{"formula": "hcp Gd", "sg": "No. 194", "xc": "HSE06+D3", "total magnetic moment per atom [μB per atom]": 7.88, "experiment": "saturation moment per atom = 7.55 μB (literature value for single crystal)"}
{"formula": "A15 V3Si", "sg": "No. 223", "xc": "MACE-MPA-0 (a learned potential that was trained on PBE), at its own relaxed structure and not DFT's", "average volume per atom [Å3/atom]": 12.7, "experiment": "volume = 13.30 Å³/atom (diffraction)"}
{"formula": "orthorhombic YFeO3", "sg": "No. 62", "xc": "BLYP", "average volume per atom [Å3/atom]": 11.8, "experiment": "volume = 11.19 Å³/atom (diffraction)"}
{"formula": "half-Heusler MnPtSn", "sg": "No. 216", "xc": "DFT-PBEsol", "average volume per atom [Å3/atom]": 19.1, "experiment": "volume = 20.48 Å³/atom (diffraction)"}